DFT results

| Crystal | Symmetry | Case | Functional | Remark | Result | experimental value |
|---|---|---|---|---|---|---|
| Y$_2$In$_3$Al$_3$N$_8$ | P$\bar{4}$, #81 | neutral interstitial O atom (O$_\text{i}$), 32-atom cell, from the pure elements | HSE06 | doubtful: it includes the strain energy of another functional's geometry | formation energy -0.01 eV | - |
| HfNi$_4$Al$_3$ | R$\bar{3}$m, #166 | Al-site Pb (PbAl) (8-fold site), 1 in 12 | HSE06 | - | electronic DOS in a window of about ±0.4 eV centered on the Fermi energy 0.368 states/eV per atom | - |
| LaLuO3 | P3m1 | (11-20) surface, 7.5 Å film | HSE06@PBE | - | theoretical E$_g$ (direct) 4.651 eV | bulk LaLuO3 (perovskite, Pnma): optical gap 5.6 eV |
| Sc$_6$RhTe$_2$ | P31m, #157 | neutral Sc-on-Te antisite (ScTe), 27-atom cell, from the pure elements | r2SCAN+SOC | doubtful: it includes the strain energy of another functional's geometry | formation energy 3.47 eV | - |
| ordered LaSe$_{0.8}$S$_{0.2}$ | I4/mmm, #139 | (110) facet, 6.0 Å film | r2SCAN | - | mean NN distance 2.994 Å; slab thickness d between the centres of the outermost atoms 3.505 Å; minimum nearest-neighbour distance 2.887 Å | - |
| Mn$_2$Ga$_5$ | P4/mbm, #127 | (100) facet, 8.7 Å film | r2SCAN+rVV10 | - | magnetization M 0.89 Bohr magnetons per atom | - |
| InSbSTe$_2$ | P1, #1 | neutral Sb-on-S antisite (SbS) (6-fold site), 30-atom cell | r2SCAN+D3(BJ) | - | mean outward relaxation of the nearest neighbours around the defect 0.068 Å; largest displacement of a host atom 0.178 Å | - |
| BaAu2InBi | I-4m2 | - | PET-OMat-S (machine-learned potential) | - | average volume per atom 28.8 Å^3/atom | - |
| TiCr$_2$Mn | F$\bar{4}$3m, #216 | neutral Mn-on-Cr antisite (MnCr) (next to 4 Cr and 4 Mn), 32-atom cell | HISS | - | electronic DOS in a window of about ±0.4 eV centered on the Fermi energy 0.624 states/eV per atom | - |
| hexagonal ZnTe | P6$_3$mc, #186 | Zn-site Na (NaZn), 1 in 18 | r2SCAN | - | theoretical maximum gap around the Fermi energy 1.755 eV; theoretical E$_{LUMO}$ − E$_{HOMO}$ 0.000 eV | ZnTe (P63mc): band gap 2.3 eV (nanostructure, micro-photoluminescence of single nanowires at room temperature) |
| NbAs2 | C2/m | Ni substituting for As (8-fold site), 1 in 24 | r2SCAN | - | lattice constant a 9.343 Å; b lattice parameter 3.423 Å; c-axis lattice parameter 7.815 Å; mean dopant–neighbour distance over the 8 closest atoms 2.781 Å; ΔV$_{atom}$/V$_{atom}$ -0.494 % | - |
| FrAt | Pm$\bar{3}$m, #221 | neutral vacant At site (VAt), 32-atom cell | HSE06 | doubtful: the k-mesh, or the interpolation on it, may be too coarse | theoretical maximum gap around the Fermi energy 2.933 eV | - |